Simulation summary

With HSE, we obtain for a neutral S vacancy (site 6 of 6) in a sheet of TaSn3S6Se2 (36-atom cell, from the pure elements) (remark: doubtful: it includes the strain energy of another functional's geometry) a defect formation energy of 1.8 eV.
With SevenNet-0 (machine-learned potential), we obtain for the (110) face of tetragonal Sc₃CoZn₂ in No. 123 (9.0 Å thick film) a surface energy of 1.2 J/m².
With r²SCAN, we obtain for the (001) face of pyrite-type FeTe₂ (6.2 Å thick film) an E_vac − E_CBM of 4.4 eV.
In the lab, Ba (Im-3m) shows a work function of 2.53 eV. With r²SCAN, we obtain for the (0001) face of hcp Ba in No. 194 (7.1 Å thick film) a work function φ of 2.3 eV.
Calculations on the point defect Ge_As in a sheet of AsP (with 12.5% germanium) with r²SCAN yield an ionization potential (IP) of 5.6 eV.
With HSEsol, we obtain for the (110) surface of Hf4ZrC5 in I4/m (15.5 Å film) a work function φ of 4.0 eV.
Calculations on a neutral N interstitial in Zr7C3N4 in C2/m (42-atom cell) with r²SCAN yield an electronic DOS in a window of about ±0.4 eV centered on the Fermi energy of 0.248 states/eV per atom.
Calculations on trigonal Zr₃CoPtNiAl₃ in No. 143 with LDA yield an electronic DOS in a window of about ±0.4 eV centered on the Fermi energy of 0.501 states/eV per atom.